hexagonal Ti6AlSiC4 [P-6m2] by r2SCAN+D3(BJ)-ATM (remark: doubtful: the average over energy may be far from the value at the Fermi level itself, and can even change the other way) => density of states N(E) averaged over approximately EF ± 0.4 eV 0.298 states/eV per atom
trigonal LiAuB2C2 [P-3m1] by MACE-MPA-0 (machine-learned potential) (remark: doubtful: it relaxed to a cell whose proportions differ from the given one's by over 8%) => Voigt–Reuss–Hill shear modulus 29.17 GPa, Young's modulus (Voigt–Reuss–Hill average) 77.08 GPa, stiffness matrix element C11 293.4 GPa, stiffness matrix element C12 120.2 GPa, stiffness matrix element C13 10.72 GPa, stiffness matrix element C33 47.70 GPa
monoclinic Y2GeSiO7 [Pm], -1% equibiaxial strain in (001) by HSE06@PBE => calculated smallest direct gap 6.029 eV
orthorhombic NbW2Mo [Pmmm], sheared by +2.25% between the [100] and [001] axes by PBEsol => mean NN distance 2.726 Å, minimum first-shell distance around W 2.726 Å, longest W bond length in the first coordination shell 2.784 Å
GeSe (germanium monoselenide), isolated sheet, at the lattice parameters of GeS by PBEsol (remark: doubtful: the gap is so narrow that the bands may be crossed or inverted) => calculated smallest direct gap 0.595 eV
rhombohedral Li7NbO6 [R3] by PBEsol => length of lattice vector a 5.521 Å, unit cell dimension c 14.54 Å, mass per unit volume 3.084 g/cm^3, mean NN distance 1.919 Å, minimum first-shell distance around Nb 1.982 Å, longest Nb bond length in the first coordination shell 2.030 Å
ilmenite CdTiO3 [R-3] by HSEsol => calculated band gap Eg 4.62 eV [observed: CdTiO3 (R-3): band gap = 4.0 eV (film, 151.04 nm, UV-Vis transmission)]
cubic NbO (niobium monoxide) [Pm-3m] by r2SCAN+rVV10 => V/N 12.4 Å³ per atom [observed: volume = 12.44 Å³/atom (diffraction)]